Compound, Space group, Functional, Result, measured
triclinic NbTiSbO6, P1, r2SCAN, shear modulus 52 GPa; Young modulus 128 GPa, -
orthorhombic CaGe, Cmcm, r2SCAN, shear modulus 38 GPa; Young modulus 92 GPa, -
orthorhombic CaB5O7F3, Cmc2_1, r2SCAN, shear modulus 41 GPa; Young modulus 96 GPa, -
triclinic AuHg3Ag8Ge4Te8S8, P1, r2SCAN+rVV10, shear modulus 12 GPa; Young modulus 34 GPa, -
Sr2NiH5, I4mm, r2SCAN+rVV10, shear modulus 33 GPa; Young modulus 81 GPa, -
LiInSnO4, Imma, r2SCAN+rVV10, shear modulus 61 GPa; Young modulus 154 GPa, -
epsilon-NbN, P6_3/mmc, r2SCAN, shear modulus 76 GPa, "NbN (hexagonal epsilon-NbN, P63/mmc): shear modulus = 200.5 GPa (ceramic, 300 K, ultrasonic interferometry)"
triclinic TiAlGa14O24, P1, r2SCAN, shear modulus 80 GPa; Young modulus 209 GPa, -